Computed values

formula; space group; case; measured; method; result
La4Cu4O4SSe3; P4mm; -0.8% uniaxial strain along [110]; -; PET-MAD-S 1.6 (machine-learned potential); "strain energy per atom 0.422 meV/atom; applied uniaxial stress (σ > 0 for tension) -0.975 GPa"
CO2; P4_2/mnm; at 2 GPa; -; rVV10; average electron effective mass 0.76 mₑ
ordered Ga0.625Al0.375Te0.375Se0.625; P3m1; at 2 GPa; -; HSE06+D3; computed bandgap 1.0 eV
D019 WIr3; P63/mmc; -1.6% biaxial strain in the (11-20) plane; -; PBEsol; "DOS within ~0.2 eV of EF 0.514 states/eV per atom; strain energy per atom 18.77 meV/atom; mean biaxial stress (tension positive) -13.34 GPa"
TiNb7; P4/mmm; -; -; r2SCAN; V/N 18 Å³ per atom
Mg6Rh2Pt; P-3m1; -1% biaxial strain in the (0001) plane; -; PET-OMAD-S (machine-learned potential); V/N 16 Å³ per atom
YFe3; R-3m; -; ordered moment = 1.77 μB (polycrystal, for Fe, 2 K, mean over Fe sites); SCAN; "DOS within ~0.4 eV of EF 0.929 states/eV per atom; spin polarisation of the electronic states near the Fermi level -64.08 %; largest local spin magnetic moment μ_spin 2.585 μB"
MgCd3Hf4N8; C2; on the lattice of MgZn3Hf4N8; -; RS-DDH; computed bandgap 3.2 eV
NbIr2Co; Cmcm; -; -; r2SCAN; DOS within ~0.2 eV of EF 0.517 states/eV per atom
GeZnO2; P4mm; -; -; HSE06; computed bandgap 0.0 eV
Li14Mn2O9; P-3; +3% biaxial strain in the (0001) plane, other dimensions held; -; HSE06; "largest local spin magnetic moment μ_spin 4.115 μB; strain energy per atom 9.100 meV/atom; mean biaxial stress (tension positive) 4.852 GPa"
pseudowollastonite-type SrSiO3; -; +2.4% uniaxial strain along [010], other dimensions held; -; PBEsol; computed bandgap 4.5 eV
C6H6N2O2Te; P-1; at 0.5 GPa; -; PET-OMat-S+D3(BJ) (machine-learned potential); V/N 11 Å³ per atom
LaMnSbO6; P312; -2% biaxial strain in the (0001) plane; -; PBEsol+SOC; net magnetic moment μ 0.3 Bohr magnetons per atom
Ta2NbGe2; P4/mbm; -; -; HLE17; DOS within ~0.2 eV of EF 0.661 states/eV per atom
SrBr2; R-3m; -; SrBr2 (P4/n): volume = 32.08 Å³/atom (diffraction); rev-vdW-DF2; V/N 36 Å³ per atom